Computed values

When trigonal AgPbSeI (No. 156) is calculated with HSE06, the calculated band-gap energy is 1.7 eV.
We ran r2SCAN on tetragonal TlTe2 (No. 139) and found that its volumetric mass density is 6.81 g/cc, its ΔE vs. competing phases is 47 meV/atom, its E_coh per atom is 2.36 eV per atom and its electronic DOS g(E_F) is 0.33 per eV per atom.
We ran r2SCAN on orthorhombic UMoB2 (No. 62) and found that its volumetric mass density is 11.43 g/cc, its ΔE vs. competing phases is 106 meV/atom, its E_coh per atom is 6.25 eV per atom and its electronic DOS g(E_F) is 0.67 per eV per atom.
When hexagonal SrHg3 (No. 194) is calculated with r2SCAN, from the optical spectrum, the plasma frequency of the conduction electrons is 5.32 eV.
We ran PBE on orthorhombic Mn3B4 (No. 71) and found that its heat of formation is -0.4 eV per atom. When it is measured, the formation enthalpy is -236.4 kJ/mol (orthorhombic, 298 K).
We ran r2SCAN+rVV10 on monoclinic BiZrSbS5 (No. 8) and found that its heat of formation is -0.8 eV per atom.
When tetragonal Ni2BeZn (No. 123) is calculated with r2SCAN, the average volume per atom is 10 Å^3/atom.
We ran r2SCAN+rVV10 on hexagonal LiSm3SiS7 (No. 173) and found that its heat of formation is -2.0 eV per atom.
We ran r2SCAN+D4, averaged at 300 K on rhombohedral Cu2ZrBr6 (No. 148) and found that its avg. m_h* is 2.46 m_0.
When orthorhombic beryllium monoxide (No. 58) is calculated with r2SCAN, the average volume per atom is 7 Å^3/atom. As measured, BeO (P63mc) has a volume of 6.90 Å³/atom (diffraction).
We ran r2SCAN on trigonal TlGeSbO6 (No. 149) and found that its electron density-of-states effective mass is 0.18 m_0, its minimum directional electron effective mass is 0.18 m_0, its maximum directional electron effective mass is 0.19 m_0, its hole density-of-states effective mass is 14.15 m_0, its hole effective mass in the lightest direction is 1.65 m_0 and its hole effective mass in the heaviest direction is 16.22 m_0.
We ran r2SCAN on hexagonal YbAuIn (No. 189) and found that its magnetic moment is 0.0 Bohr magnetons per atom.
When hexagonal Sr3Co(CN)3 (No. 176) (temperature: 300) is calculated with Boltzmann equation in PET-OMat, on a structure that the potential relaxed and DFT didn't, the average κ_L at 300 K (MLIP, BTE) is 1.26 W/mK, the largest eigenvalue of the κ_l tensor at 300 K (MLIP + BTE) is 1.69 W/mK, the Boltzmann-transport lattice thermal conductivity κ_l along the poorest-conducting direction at 300 K from a machine-learned force field is 1.04 W/mK, the ratio of largest to smallest principal lattice thermal conductivity at 300 K from the phonon Boltzmann equation with a machine-learnt potential is 1.63, the average isotopically pure lattice thermal conductivity at 300 K (BTE, machine-learning potential) is 1.26 W/mK and the average fractional linewidth Γ/ω at T = 300 K from the phonon BTE with an ML potential is 6.6 %.
When BaTi2O5 (C2/m) is calculated with r2SCAN with independent particles and HSE06's gap, at long wavelengths, the long-wavelength birefringence in the independent-particle approximation is 0.029 and the independent-particle refractive index in the long-wavelength limit is 2.18.
When orthorhombic dysprosium trichloride (No. 63) is calculated with HSE06 (remark: 4f levels left out), the calculated E_g^dir is 4.96 eV.
We ran r2SCAN on cubic IrGaGe (No. 216) and found that its volumetric mass density is 10.83 g/cc, its E_coh per atom is 4.91 eV per atom and its electronic DOS g(E_F) is 0.55 per eV per atom.
When rhombohedral GaGeTe3 (No. 148) is calculated with r2SCAN+rVV10, the hole effective mass in the heaviest direction is 1.61 m_0, the splitting between the top two valence bands at the VBM is 0.40 eV, the minimum interband spacing to the next-higher band over near-edge electron states is 0.82 eV, the minimum splitting between the top two valence bands near the VBM is 0.00 eV and the average in-plane electron effective mass is 0.40 m_0.
When monoclinic Cs2Ge2O5 (No. 9) (gap: G0W0) is calculated with G0W0@r2SCAN, the calculated minimum direct G0W0 band gap without excitonic effects is 6.07 eV.
We ran r2SCAN+rVV10 on trigonal BaPbSn (No. 164) and found that its volumetric mass density is 7.08 g/cc and its ΔE vs. competing phases is 7 meV/atom.
We ran PBEsol on rock-salt scandium monosulphide (No. 225) and found that its resistivity of a square wire of width 8 nm at 300 K is 31.9 micro-ohm cm.
We ran HSE06+D3 on trigonal CuHf2Se4Br (No. 164) and found that its magnetic moment is 0.0 Bohr magnetons per atom.
When trigonal In2PH4I3 (No. 156) is calculated with rev-vdW-DF2, the average volume per atom is 24 Å^3/atom.
When rhombohedral TlTaCl6 (No. 148) is calculated with G0W0@r2SCAN (with r2SCAN's spin-orbit coupling added), the calculated min. direct gap (G0W0, incl. SOC) is 4.82 eV and the calculated energy difference between the lowest direct and fundamental quasiparticle gaps (G₀W₀ including spin–orbit coupling) is 0.16 eV.
We ran HSE06 on orthorhombic nickel(II) selenate (No. 63) and found that its calculated E_g^dir is 4.74 eV.
We ran r2SCAN on orthorhombic LiAlC (No. 62) and found that its magnetic moment is 0.0 Bohr magnetons per atom.
When hexagonal K2BaAu3Sb3 (No. 193) is calculated with r2SCAN+rVV10, the volumetric mass density is 7.00 g/cc, the E_coh per atom is 3.29 eV per atom and the electronic DOS g(E_F) is 0.48 per eV per atom.
We ran r2SCAN on orthorhombic Cs2SrBeI6 (No. 36) and found that its heat of formation is -1.5 eV per atom.
We ran r2SCAN+rVV10 on tetragonal Tl2BiClF4 (No. 123) and found that its volumetric mass density is 7.68 g/cc, its ΔE vs. competing phases is 20 meV/atom and its E_coh per atom is 3.62 eV per atom.
When tetragonal Hg6Nb6O19Se2 (No. 141) is calculated with r2SCAN, the volumetric mass density is 8.03 g/cc and the E_coh per atom is 5.03 eV per atom.
When monoclinic K3SbSe3S (No. 9) is calculated with r2SCAN+rVV10, the volumetric mass density is 3.44 g/cc, the ΔE vs. competing phases is 2 meV/atom and the E_coh per atom is 3.13 eV per atom.
We ran r2SCAN+rVV10 on monoclinic NaPb2SbTe4 (No. 10) and found that its volumetric mass density is 6.91 g/cc, its ΔE vs. competing phases is 31 meV/atom and its E_coh per atom is 3.00 eV per atom.
We ran r2SCAN on monoclinic Ag2HgO2 (No. 15) and found that its average volume per atom is 18 Å^3/atom. In experiments on Ag2HgO2 (P43212), the volume is 16.05 Å³/atom (diffraction).